Calculated properties

rhombohedral Ga5P3As2 (R3m, no. 160) by PET-MAD-S 1.6 (machine-learned potential) -> average volume per atom 21 Å³ per atom
SnSiGeO6 (P2) by GGA-PBE -> average volume per atom 18 Å³ per atom
monoclinic Ag3Cu3Sn2 intermetallic (Pm, no. 6) by LDA -> average volume per atom 16 Å³ per atom
CsPbI3 (P4/mbm), -1.5% biaxial strain in the (001) plane by PET-MAD-S 1.6 (machine-learned potential) -> average volume per atom 48 Å³ per atom [experiment: unstrained CsPbI3 (Pnma): volume = 44.39 Å³/atom (293 K, diffraction)]
Ge2VSbSe5 (P3m1) by rVV10 -> average volume per atom 24 Å³ per atom
tetragonal lead zirconate titanate 50/50 (Pb2ZrTiO6) (I4mm, no. 107) by GGA-PBEsol -> average volume per atom 13 Å³ per atom
monoclinic Ge3Si7 (Cm, no. 8) by GFN1-xTB (tight binding) -> average volume per atom 23 Å³ per atom
TaSnSe4 (P2/m) by PBE+D3(BJ) -> average volume per atom 24 Å³ per atom
trigonal Ni6AuCu2Sn3 intermetallic (P-3m1, no. 164), +2% biaxial strain in the (0001) plane by MACE-MPA-0 (machine-learned potential) -> average volume per atom 14 Å³ per atom
orthorhombic barium lead tin oxide (BaPbSn2O6) (Amm2, no. 38), +1.6% biaxial strain in the (001) plane by vdW-DF-C09 -> average volume per atom 15 Å³ per atom
orthorhombic hafnium vanadium oxide (HfVO4) (Cmmm, no. 65), at 2 GPa by PET-OMat-S (machine-learned potential) -> average volume per atom 11 Å³ per atom
HfZrTa2O8 (Pm), -1.5% uniaxial strain along [100] by GGA-PBEsol -> average volume per atom 11 Å³ per atom